First-principles data

PBEsol predicts that cubic KNaBaSn [F-43m] has a theoretical band gap of 0.67 eV.
LDA predicts that triclinic MgBiSbF12 [P1] (+1.5% biaxial strain in the (001) plane) has a theoretical band gap of 2.84 eV.
HISS gives cubic Ir2CuAl [Fm-3m] a theoretical band gap of 0.00 eV.
HSE06 predicts that InGa2AlAs4 [I-42m] has a theoretical band gap of 1.34 eV.
SCAN predicts that rhombohedral Ti3Ru4Cu [R-3m] (on the lattice of Ti3Ru4Al) has a theoretical band gap of 0.00 eV.
evGW0@r²SCAN gives trigonal W2Se3Te [P3m1] (+3% biaxial strain in the (0001) plane, other dimensions held) a theoretical band gap of 0.84 eV.
mBEEF gives WV2SiC4 [P3m1] a theoretical band gap of 0.00 eV.
HSE06 predicts that Sn6SiC [P3m1] has a theoretical band gap of 0.00 eV.
r2SCAN gives tetragonal Bi2OS2 [P4/nmm] a theoretical band gap of 1.17 eV. Experimentally, it has a band gap of 0.99 eV (tetragonal layered, CeOBiS2 type, powder, diffuse reflectance).
HSEsol predicts that orthorhombic Al3BP4 [Amm2] has a theoretical band gap of 1.60 eV.
PBEsol gives trigonal In4Al2PSb5 [P3m1] (+3% biaxial strain in the (0001) plane, other dimensions held) a theoretical band gap of 0.00 eV.
HSE06 predicts that wurtzite-derived Mg2SbN3 [Cmc2_1] (-2.4% uniaxial strain along [001]) has a theoretical band gap of 2.68 eV.